Within MACE-MPA-0 (machine-learned potential), CrTi<sub>2</sub>TaC<sub>4</sub> (space group Cmmm, No. 65) is found to have a ΔE<sub>f</sub> of -0.62 eV/atom.

Within PET-MAD-S 1.6 (machine-learned potential), SrMgSe2 (space group R-3m) is found to have a ΔE<sub>f</sub> of -1.89 eV/atom.

Within PBEsol, SrYPt<sub>4</sub>C<sub>4</sub> (space group F222, No. 22) is found to have a ΔE<sub>f</sub> of 0.26 eV/atom.

Within PBEsol, KSnSb (space group P6<sub>3</sub>mc, No. 186) is found to have a ΔE<sub>f</sub> of -0.33 eV/atom.

VO<sub>2</sub> (space group Pnma, No. 62) was studied in PBEsol, where its ΔE<sub>f</sub> equals -2.43 eV/atom. When VO2 (P21/c) is measured, the formation enthalpy is -172 kcal/mol (298 K).

Within PBE, GeWO<sub>5</sub> (space group I4mm, No. 107) is found to have a ΔE<sub>f</sub> of -1.70 eV/atom.

Within LDA, Ag<sub>2</sub>CaH<sub>2</sub>Cl<sub>2</sub> (space group P4/mmm, No. 123) is found to have a ΔE<sub>f</sub> of -0.42 eV/atom.

Within PBEsol, KLaZrO4 (space group P4/nmm) is found to have a ΔE<sub>f</sub> of -3.10 eV/atom.

PdV<sub>2</sub>O<sub>4</sub> (space group Imma, No. 74) was studied in PBE+U, where its ΔE<sub>f</sub> equals -1.81 eV/atom.

Within PBE, HFeSe2 (space group P-1) is found to have a ΔE<sub>f</sub> of -0.04 eV/atom.

La2GaAlO6 (space group P4/mmm) was studied in PBE, where its ΔE<sub>f</sub> equals -3.09 eV/atom.

Within PBEsol, a sheet of InSe is found to have a ΔE<sub>f</sub> of -0.48 eV/atom.

MnNiInSn (space group F-43m, No. 216) was studied in PW91 (remark: doubtful: it includes the strain energy of another functional's geometry), where its ΔE<sub>f</sub> equals 0.34 eV/atom.

Within PBE, TiMoSi2 (space group Pmc21) is found to have a ΔE<sub>f</sub> of -0.49 eV/atom.

HfMoCN (space group P3m1) was studied in r²SCAN (remark: doubtful: it includes the strain energy of another functional's geometry), where its ΔE<sub>f</sub> equals -0.74 eV/atom.

Within PBE, WO<sub>3</sub> (space group P-42<sub>1</sub>m, No. 113) is found to have a ΔE<sub>f</sub> of -2.17 eV/atom. When WO3 (P21/c) is measured, the formation enthalpy is -842.9 kJ/mol, or -2.184 eV/atom.